Computed values

Pb2CdTeO6 (R-3); DFT-r2SCAN; density: 8.83 g/cm³; cohesive energy: 3.87 eV/atom [experiment: Pb2CdTeO6 (monoclinic): density = 8.932 g/cm³ (calculated from X-ray cell)]
La3S4 (I-43d); r²SCAN+rVV10; net magnetic moment: 0.00 μB per atom
NbCu2OCl4 (C2/m); r²SCAN+D4; theoretical least direct gap: 0.41 eV
BaAu (Cmcm); DFT-PBEsol; resistivity at 300 K: 22.4 μΩ cm
tetrarooseveltite (BiAsO4); the Bethe-Salpeter equation (on r²SCAN's bands); binding energy of the lowest singlet exciton by the Bethe-Salpeter equation: 0.318 eV
NaNH2 (Fddd); DFT-HSE06; theoretical band gap: 3.42 eV
Li2PO2N (Cmc21); DFT-r2SCAN; electronic permittivity: 2.85; lowest optical vibration at Γ: 203 cm⁻¹; highest vibration at Γ, with the longitudinal shift: 1189 cm⁻¹
MoO3 (Pc); DFT-r2SCAN; static dielectric constant: 20.2 [experiment: MoO3 (Pnma): static permittivity = 35 (298 K)]
BeCaC (P4/nmm); r²SCAN+rVV10; volume: 14.3 Å³ per atom
orthorhombic perovskite NbRbO3; DFT-HSE06; theoretical band gap: 4.07 eV
Mo5Ge3 (I4/mcm); DFT-PBE; volume: 15.3 Å³ per atom
CeRh6Si4 (P-6m2); DFT-r2SCAN; volume: 14.5 Å³ per atom
Sm2SbN (P4/nmm); PBEsol, Reuss's bound at 300 K; Reuss bulk modulus at 300 K by PBEsol: 73 GPa
CuLa2CsSe4 (Cmcm); DFT-r2SCAN; volume: 30.4 Å³ per atom [experiment: volume = 29.83 Å³/atom (diffraction)]
MgCu2SiSe4 (Pmn2_1); DFT-HSE06; theoretical least direct gap: 2.11 eV
RbMgI3 (P63/mmc); r²SCAN+rVV10; mean mass of the heavier carrier: 1.01 mₑ; ratio of the heavier carrier's mean mass to the lighter one's: 1.97
Be2MgAs2 (P-3m1); DFT-HSE06 (remark: without LO-TO splitting); highest zone-center phonon frequency: 485 cm⁻¹
SrCaAg2I6 (R-3); DFT-HSE06; theoretical least direct gap: 4.14 eV
Ir3RhB (P3m1), compare: mixture; RPBE; volume in RPBE: 13.08 Å³ per atom; formation energy in RPBE: -0.099 eV per atom
MgSnP2Se6 (P-1); DFT-r2SCAN; volume: 24.7 Å³ per atom
TiBaB2O6 (Cm); DFT-r2SCAN; electronic permittivity by r2SCAN: 3.31
RbSeCN (Cm); r²SCAN+rVV10; formation energy: -0.39 eV per atom
HfTaNiP (P21/m); DFT-r2SCAN; volume: 15.1 Å³ per atom
Ga2Mg (Cmcm); DFT-PBEsol; logarithmic mean energy of the phonons that couple: 8.7 meV; London penetration depth without defects: 31 nm; coherence length without defects: 153 nm; spread of the superconducting gap over the Fermi surface: 26 %; product of λ and the phonons' mean square energy: 138 meV²